{"formula": "Nb12TaMo3 intermetallic", "sg": "Amm2, #38", "xc": "PBEsol", "theoretical band gap [eV]": 0.00}
{"formula": "ordered W0.5Mo0.5SSe", "sg": "C2/m, #12", "case": "two-dimensional structure, 2 layers thick", "xc": "HSEsol", "theoretical band gap [eV]": 2.00, "expt.": "W0.5Mo0.5SSe (alloy, P63/mmc): optical gap = 1.74 eV (nanostructure, UV-Vis absorbance)"}
{"formula": "Cd2Hg2Zn4Se5S3", "sg": "Pm", "xc": "ωB97X", "theoretical band gap [eV]": 5.35}
{"formula": "NbFeNi2 intermetallic", "sg": "I4/mmm, #139", "case": "(100) facet, film thickness 9.0 Å", "xc": "r2SCAN", "theoretical band gap [eV]": 0.00}
{"formula": "Ca2PtAu intermetallic", "sg": "Amm2, #38", "case": "(010) facet, film thickness 5.8 Å", "xc": "MS-PBEl", "theoretical band gap [eV]": 0.00}
{"formula": "Mn2GeO4", "sg": "Pbam", "case": "(010) surface, 9.3 Å film", "xc": "HSE06", "remark": "not the ground state", "theoretical band gap [eV]": 1.89}
{"formula": "cadmium mercury zinc telluride CdHgZnTe3", "sg": "P3m1, #156", "case": "(11-20) facet, film thickness 4.5 Å", "xc": "PBEsol", "theoretical band gap [eV]": 1.80}
{"formula": "titanium tantalum oxide TiTaO4", "sg": "P2/c, #13", "case": "(001) facet, film thickness 7.5 Å", "xc": "optB88-vdW", "theoretical band gap [eV]": 0.00}
{"formula": "calcium tin nitride Ca4Sn2N", "sg": "I41/amd, #141", "case": "(001) facet, film thickness 21.5 Å", "xc": "PBEsol", "theoretical band gap [eV]": 0.00}
{"formula": "MoCu intermetallic", "sg": "P4/mmm, #123", "case": "(110) facet, film thickness 9.1 Å", "xc": "HISS", "theoretical band gap [eV]": 0.00}
{"formula": "Ag2GeHgS2Te2", "sg": "C2, #5", "xc": "GW (G0W0@r2SCAN)", "theoretical band gap [eV]": 1.02}
{"formula": "BaAg2Al2 intermetallic", "sg": "P4/nmm, #129", "case": "(100) facet, film thickness 6.9 Å", "xc": "HSEsol", "theoretical band gap [eV]": 0.00}